Simulation summary

crystal & space group & case & experimental value & method & calculated energy gap [eV] \\
\hline
SrGe2As2 & R-3m & sheet, 2 layers & - & HSE06 & 0.46 \\
CsAsH & C2/m & - & - & HSEsol & 1.12 \\
SnGe2 & I41/amd & (001)-oriented surface, slab thickness 18.0 Å, H-passivated & - & HISS & 0.76 \\
Ru2WSi & P4/mmm & (110)-oriented surface, film 6.0 angstroms in thickness & - & HSEsol+SOC & 0.00 \\
dicopper tin trisulfide & Imm2 & (010)-oriented surface, film 17.1 angstroms in thickness & - & HSEsol & 0.67 \\
B2 ScAl & Pm-3m & - & - & rSCAN & 0.00 \\
Mo5B2As & I4/mcm & - & - & r2SCAN+SOC & 0.00 \\
Al2Se5 & C2/m & sheet, 1 layer & - & N12-SX & 2.41 \\
ordered Hf0.6Zr0.4C & I4/mmm & (110)-oriented surface, film 4.6 angstroms in thickness & - & HISS & 0.00 \\
Fe2Ga3 & P-3m1 & (0001) surface, 4.9 Å film & - & PBEsol & 0.00 \\
Zn3Pd & I4/mmm & (100)-oriented surface, film 3.7 angstroms in thickness & - & HSE06 & 0.00 \\
Co4Rh2Ir & Imm2 & - & - & BEEF-vdW & 0.00 \\
Sn3Fe2V & Cmmm & - & - & r2SCAN & 0.00 \\
lanthanum lutetium oxide & Pnma & - & optical gap = 5.6 eV (at an unstated temperature, on a single crystal) & HSE06 & 6.38 \\
Zr5FePt2 & Pbam & - & - & HISS & 0.00 \\
ordered V2Ge0.5Si0.5N & P-6m2 & - & - & HSE06 & 0.00 \\
BaPt3 & R-3m & - & - & HSEsol+SOC & 0.00 \\
GaAl5Se6 & Cm & - & - & HSE06+D3(BJ) & 1.65 \\
Ag5Cu4 & P31m & - & - & HSE06 & 0.00 \\
NiIrO4 & I41md & - & - & HSE12 & 0.00 \\
CdCs2AsH & P21/m & - & - & HSE06 & 2.07 \\
RhZrAs & P-62m & (10-10)-oriented surface, film 5.7 angstroms in thickness & - & HSE06 & 0.00 \\
hexagonal lanthana & P-3m1 & - & band gap = 6.0 eV & HSE06 & 5.32 \\
Cd2SeTe & Pmn21 & (100) surface, 6.7 Å film & - & PBEsol & 1.48 \\
ZnNi4 & R-3m & (10-11)-oriented surface, film 8.6 angstroms in thickness & - & HISS & 0.00 \\
ordered Mg0.75Hg0.25Se & P-43m & - & - & PBEsol & 1.33 \\
Hg3Zn2SeTe4 & Imm2 & (010) surface, 8.9 Å film & - & r2SCAN & 1.03 \\
Pb2MgS2Se & P3m1 & (11-20)-oriented surface, film 8.1 angstroms in thickness & - & HSE03 & 2.28 \\
cobalt(II) telluride & P4/nmm & two-dimensional structure, 4 monolayers & - & r2SCAN+rVV10 & 0.00 \\
ZnCaAs & C2/m & (010)-oriented surface, film 4.2 angstroms in thickness & - & HSE06 & 0.74 \\
GaAgOS & P21/c & - & - & PBEsol & 0.71 \\
SrRbSb & P4/nmm & (100)-oriented surface, film 14.0 angstroms in thickness & - & TASK & 2.47 \\